revPBE+D3 predicts that Co4Nb2O9 (P-3c1) (remark: D3 may have made this false; in its own antiferromagnetic order) has a magnetization M of 0.0 μB/atom.
BEEF-vdW gives orthorhombic LuFeO3 (Pnma) (remark: in its own antiferromagnetic order) a magnetization M of 0.0 μB/atom. Experiment gives it a saturation moment per atom of 0.0108 μB (orthoferrite, in a saturating field, weak ferromagnetic moment of canted antiferromagnet).
r²SCAN+rVV10 gives cubic KMnF3 (remark: in its own antiferromagnetic order) a magnetization M of 0.0 μB/atom.
GGA-PBEsol predicts that Pd2MnSn (Fm-3m) has a magnetization M of 1.0 μB/atom. Experiment gives Pd2MnSn (Fm-3m) a saturation moment per atom of 1.058 μB (saturation magnetisation).
r²SCAN+D4 predicts that Gd(NO3)(OH)2 (P21) (remark: in its own antiferromagnetic order) has a magnetization M of 0.0 μB/atom.
r²SCANh gives Cu2O(SO4) (C2/m) (remark: in its own antiferromagnetic order) a magnetization M of 0.0 μB/atom. When CuS0.5O2.5 (alloy, C2/m) is measured, the saturation moment per atom is 0.0575 μB (along b, 1.5 K, neutron diffraction).
PBE0 predicts that alpha-CoI2 (remark: in its own antiferromagnetic order) has a magnetization M of 0.0 μB/atom.
AM05 predicts that beta-NaFeO2 (remark: in its own antiferromagnetic order) has a magnetization M of 0.0 μB/atom. Experiment gives NaFeO2 (R-3m) a saturation moment per atom of 1.25 μB (in a saturating field, pulsed-field magnetization to 25 T).
PBE0 gives EuRu4Sb12 (Im-3) a magnetization M of 0.4 μB/atom. When it is measured, the saturation moment per atom is 0.429 μB (filled skutterudite, single crystal, printed per Eu).
GGA-PBE predicts that C15 ZrFe2 (Fd-3m) has a magnetization M of 1.0 μB/atom. Experiment gives it a saturation moment per atom of 1.04 μB (cubic Laves, polycrystal, 4.2 K, saturation magnetization).
r2SCAN meta-GGA predicts that L21 Ru2MnSi (remark: in its own antiferromagnetic order) has a magnetization M of 0.0 μB/atom.
optB86b-vdW predicts that CrB (Cmcm) has a magnetization M of 0.0 μB/atom.